PBE gives a (11-20) slab of CdSnSb2 (~7 Å thick, indexed on the ordered crystal's axes) a length of lattice vector a of 8.057 Å, a lattice parameter b of 8.146 Å, an average nearest-neighbour interatomic distance of 2.828 Å and a thickness between the outermost atoms of 5.422 Å.
r2SCAN gives cubic Laves phase Be2Ta a length of lattice vector a of 6.510 Å. When it is measured, a = 6.507 Å (C15).
PBE gives Sb substituting for Ti in Pb3ZrTi2O9 in Cmm2 (1 in 4) a length of lattice vector a of 5.627 Å, a lattice parameter b of 16.87 Å, a unit-cell parameter c of 4.683 Å, a mean nearest-neighbor distance dNN of the dopant site of 1.956 Å and an atomic volume change ΔΩ/Ω0 of 3.534 %.
PBEsol predicts that InScCdO4 in R3m has a length of lattice vector a of 6.896 Å and a unit-cell parameter c of 27.78 Å.
PBE predicts that a Bi dopant on a Si site (BiSi) (site 3 of 3) in ZrSiC2 in P3m1 (1 out of 9) has a length of lattice vector a of 3.375 Å, a unit-cell parameter c of 16.88 Å, a mean dopant–neighbour distance over the 4 closest atoms of 2.321 Å and an atomic volume change ΔΩ/Ω0 of 3.180 %.
PBEsol predicts that TlBiSe2 in R-3m has a length of lattice vector a of 4.241 Å and a unit-cell parameter c of 22.18 Å. In the lab, it shows a = 4.25 Å (X-ray diffraction).
r2SCAN gives ordered Cd0.5Zn0.5O in R-3m a length of lattice vector a of 3.159 Å and a unit-cell parameter c of 15.70 Å.
PBE+D3(BJ) gives WMoS2Se2 in Pm a length of lattice vector a of 5.576 Å, a lattice parameter b of 3.219 Å, a unit-cell parameter c of 6.455 Å, a calculated density of 7.510 g cm⁻³, an average nearest-neighbour interatomic distance of 2.445 Å and an angle between the a and c axes of the conventional cell of 106.7 °.